Simulation summary

PtCoSi (F-43m) by WC => density of states within about 0.2 eV of the Fermi level 0.487 states/eV per atom, mean Fermi velocity 5.940 10⁵ m/s
SbTaBi2I2 (P-6m2) by LDA (VWN) => density of states within about 0.2 eV of the Fermi level 0.708 states/eV per atom
TaS2 (P63mc), keeping the TaSe2 lattice by PBE (remark: doubtful) => density of states within about 0.4 eV of the Fermi level 0.645 states/eV per atom
InSbSe3 (R3m), under biaxial strain of +0.75% in the (0001) plane by HSEsol => computed band gap 0.76 eV; vs experiment: unstrained InSbSe3 (Pnma): band gap 0.92 eV (optical measurement)
Si5C4Ge (R3m) by PBEsol => volume 11.9 Å³ per atom
TiTaAl6 (Cmmm) by PBEsol => formation energy -0.37 eV per atom
A-La2O3, under biaxial strain of +1.5% in the (0001) plane by PBE+D3(BJ) => lowest optical phonon at the zone centre (negative if imaginary) 105.1 cm⁻¹
rock-salt InN (Fm-3m), on the lattice of ZrN by PET-MAD-S 1.6 (machine-learned potential) => bulk modulus 218 GPa; vs experiment: InN (rock-salt, Fm-3m): bulk modulus 163 GPa (high-pressure phase, zero-pressure value, energy-dispersive XRD)
Ga3PAsSb (P3m1), under biaxial strain of -1.5% in the (0001) plane by PBEsol => energy relative to the unstrained cell 5.321 meV/atom, mean in-plane stress, positive in tension -2.324 GPa
beta-CoAl by PBEsol => density 6.357 g/cm³, mean distance to the nearest neighbour 2.443 Å, lattice constant a 2.821 Å, mean distance from the Co site to its 8 nearest neighbours 2.443 Å; vs experiment: density 6.04 g/cm³ (given as specific gravity), a = 2.86 Å (CsCl type)
Sc2AlN3 (P-3m1), [1-100] axis strained uniaxially by +2% by PBEsol => mean transverse strain -0.402 %
KTaO3 (Pm-3m) by MACE-MPA-0 (machine-learned potential) => volume 13.1 Å³ per atom; vs experiment: volume 12.69 Å³/atom (298 K, diffraction)
CoNiTe2 (P-3m1), [0001] axis strained uniaxially by -1% by PBE => density of states within about 0.2 eV of the Fermi level 0.776 states/eV per atom, mean Fermi velocity 3.387 10⁵ m/s, energy relative to the unstrained cell 0.652 meV/atom, uniaxial stress, positive in tension -1.233 GPa
Sn5C3Ge2 (I-4m2), at 3 GPa by LDA => volume 19.6 Å³ per atom
MoSSe (P-3m1) by PBE0 => computed smallest direct gap 2.892 eV
Co3PdSi4 (R3), at 12 GPa by PBE => density of states within about 0.2 eV of the Fermi level 0.406 states/eV per atom
wurtzite GaN (P63mc), +0.5% biaxial strain in the (0001) plane by PBE => mean electronic relative permittivity 5.804, long-wavelength refractive index (mean over directions) 2.409; vs experiment: unstrained GaN (hexagonal, P63mc): refractive index 2.33 (at 1240 nm, at 1 eV); unstrained GaN (wurtzite, P63mc): electronic permittivity 5.35 (high-frequency)
Al3As2Sb (I-4m2) by PET-MAD-S 1.6 (machine-learned potential) => shear modulus (Hill average) 35.02 GPa, Young's modulus (Hill average) 88.24 GPa, elastic constant C11 112.5 GPa, elastic constant C12 24.83 GPa, elastic constant C13 45.86 GPa, elastic constant C33 93.27 GPa
K2PbSnCl6 (P4/mmm) by WC (remark: doubtful: it includes the strain energy of another functional's geometry) => formation energy -1.41 eV per atom
NaAuCl2 (Amm2), at 3 GPa by PET-OMat-S (machine-learned potential) => volume 20.9 Å³ per atom
ordered Ga0.5Al0.5Sb (P3m1), under biaxial strain of -1% in the (11-20) plane by PBEsol (remark: without LO-TO splitting) => highest zone-center phonon 323 cm⁻¹
Rb2Ge2Br3I3 (Cm) by PBEsol => hole mass (harmonic mean over directions) 0.050 m_e
L12 Pt3Pb (Pm-3m) by r2SCAN => elastic constant C44 57.35 GPa, Poisson's ratio (Hill average) 0.389, longitudinal speed of sound in a polycrystal 3.661 km/s, transverse speed of sound in a polycrystal 1.561 km/s, elastic Debye temperature 203.8 K
Fe3RhCo2 (Pmma), [001] axis strained uniaxially by +1.6% by LDA => density of states within about 0.4 eV of the Fermi level 0.909 states/eV per atom, spin polarisation near the Fermi level -56.09 %, largest spin moment on one atom 2.931 μB